Simulation summary

At the MACE-MPA-0 (machine-learned potential) level, akimotoite (MgSiO3) (space group R-3) (+3% biaxial strain in the (0001) plane) (remark: without LO-TO splitting) shows a highest zone-center phonon frequency of 721 cm⁻¹. As measured, unstrained MgSiO3 (R-3) has a highest zone-centre phonon of 802 cm⁻¹ (powder, 293 K, Raman spectroscopy).
At the SevenNet-l3i5 (machine-learned potential) level, O8 V3 W1 (space group Cmmm) shows a bulk modulus of 207 GPa.